Simulation summary

r2SCAN predicts that Lu3Co34Ga33 in P4/m (remark: the magnetic order is undecided) has a largest local moment of 0.91 μ_B, a magnetization of 0.00 T and an absolute spin polarisation at the Fermi level of 0.00 %. r²SCAN+rVV10 gives LiHg2Cd8RuS12 in P1 a largest local moment of 0.50 μ_B, a magnetization of 0.00 T and an E(lowest non-FM order) − E(FM) of -10 meV per magnetic atom. r²SCAN+rVV10 predicts that Mg3S8 in R-3 has a largest local moment of 0.12 μ_B, a magnetization of 0.00 T, an absolute spin polarisation at the Fermi level of 0.00 % and an E(lowest non-FM order) − E(FM) of -6 meV per magnetic atom. r2SCAN gives GdSc15O24 in R-3 (remark: the magnetic order is undecided) a largest local moment of 6.83 μ_B, a magnetization of 0.17 T and an E(lowest non-FM order) − E(FM) of 0.0 meV per magnetic atom. r2SCAN gives Zr5Cu16Zn3 in P-43m a largest local moment of 0.75 μ_B, a magnetization of 0.12 T and an absolute spin polarisation at the Fermi level of 26 %. r²SCAN+rVV10 gives Lu3Pd2 in I4/mmm a largest local moment of 0.20 μ_B, a magnetization of 0.00 T and an absolute spin polarisation at the Fermi level of 0.00 %. r2SCAN predicts that Sc2Zr4Pb2C5 in P-3m1 (remark: the magnetic order is undecided) has a largest local moment of 0.17 μ_B, a magnetization of 0.01 T, an absolute spin polarisation at the Fermi level of 38 % and an E(lowest non-FM order) − E(FM) of 0.0 meV per magnetic atom. r²SCAN+U predicts that Ni4AlCrTi9O25 in P21 (remark: the magnetic order is undecided) has a largest local moment of 2.39 μ_B, a magnetization of 0.00 T and an E(lowest non-FM order) − E(FM) of -2 meV per magnetic atom. r2SCAN predicts that Co3CuAl4 in Im-3m (remark: the magnetic order is undecided) has a largest local moment of 0.79 μ_B, a magnetization of 0.25 T, an absolute spin polarisation at the Fermi level of 16 % and an E(lowest non-FM order) − E(FM) of 0.0 meV per magnetic atom. r2SCAN predicts that FeCo4Al in C2/m has a largest local moment of 2.99 μ_B, a magnetization of 1.64 T, an absolute spin polarisation at the Fermi level of 60 % and an E(lowest non-FM order) − E(FM) of 59 meV per magnetic atom. r²SCAN+U gives CuMg4O5 in C2/m a largest local moment of 0.69 μ_B, a magnetization of 0.00 T and an E(lowest non-FM order) − E(FM) of -1 meV per magnetic atom. r2SCAN predicts that TiV2O4 in Cmmm has a largest local moment of 1.94 μ_B, a magnetization of 0.00 T and an E(lowest non-FM order) − E(FM) of -279 meV per magnetic atom. r²SCAN+rVV10 predicts that (NO2)IrF6 in Cmmm has a largest local moment of 0.88 μ_B, a magnetization of 0.00 T and an E(lowest non-FM order) − E(FM) of -1 meV per magnetic atom. r²SCAN+U gives schafarzikite-type MnSb2O4 a largest local moment of 4.21 μ_B, a magnetization of 0.00 T and an E(lowest non-FM order) − E(FM) of -26 meV per magnetic atom. In the lab, it shows an ordered moment of 4.32 μB (for Mn, 5 K, neutron powder diffraction). r2SCAN predicts that TiCoSn in F-43m has a largest local moment of 1.03 μ_B, a magnetization of 0.00 T, an absolute spin polarisation at the Fermi level of 0.00 % and an E(lowest non-FM order) − E(FM) of -21 meV per magnetic atom. Experimentally, TiCoSn (F-43m) has a saturation moment per atom of 0.119 μB (C1_b half-Heusler). r2SCAN predicts that Li2GdScNb20O32 in P1 (remark: the magnetic order is undecided) has a largest local moment of 6.83 μ_B, a magnetization of 0.11 T and an E(lowest non-FM order) − E(FM) of 0.0 meV per magnetic atom. r²SCAN+U predicts that inverse spinel CoFe2O4 in P4122 has a largest local moment of 3.94 μ_B, a magnetization of 0.47 T and an E(lowest non-FM order) − E(FM) of -207 meV per magnetic atom. Experiment gives CoFe2O4 (Fd-3m) a saturation magnetisation of 0.503 T (298 K). r2SCAN gives Tl2MgRh3O8 in P63/mmc (remark: the magnetic order is undecided) a largest local moment of 0.19 μ_B, a magnetization of 0.00 T, an absolute spin polarisation at the Fermi level of 0.00 % and an E(lowest non-FM order) − E(FM) of -2 meV per magnetic atom. r2SCAN gives PbGd15O24 in P-1 (remark: the magnetic order is undecided) a largest local moment of 6.86 μ_B, a magnetization of 0.00 T and an E(lowest non-FM order) − E(FM) of -4.6 meV per magnetic atom. r²SCAN+U predicts that TaMoO5 in C2/c (remark: the magnetic order is undecided) has a largest local moment of 0.54 μ_B, a magnetization of 0.14 T and an E(lowest non-FM order) − E(FM) of 0.0 meV per magnetic atom. r2SCAN predicts that Gd3ScO6 in Cmc21 (remark: the magnetic order is undecided) has a largest local moment of 6.86 μ_B, a magnetization of 0.00 T and an E(lowest non-FM order) − E(FM) of -4 meV per magnetic atom. r²SCAN+rVV10 gives Ac2CoSi in P-3m1 (remark: the magnetic order is undecided) a largest local moment of 0.77 μ_B, a magnetization of 0.03 T and an absolute spin polarisation at the Fermi level of 12 %. r2SCAN predicts that Mg6CdMnGa8Al8O32 in P1 (remark: the magnetic order is undecided) has a largest local moment of 4.11 μ_B, a magnetization of 0.11 T and an E(lowest non-FM order) − E(FM) of 0.0 meV per magnetic atom. r²SCAN+U predicts that olivine-type CaMnGeO4 has a largest local moment of 4.28 μ_B, a magnetization of 0.00 T and an E(lowest non-FM order) − E(FM) of -4 meV per magnetic atom.